- hexagonal nickel antimonide: DFT (r2SCAN) average volume per atom 17 Å3/atom; vs observed: volume 17.28 Å³/atom (diffraction)
- BaAl₂O(BO₃)₂ (R32, rhombohedral): hybrid DFT (HSE06) theoretical minimum vertical gap between the valence and conduction bands 6.37 eV; vs observed: optical gap 6.19 eV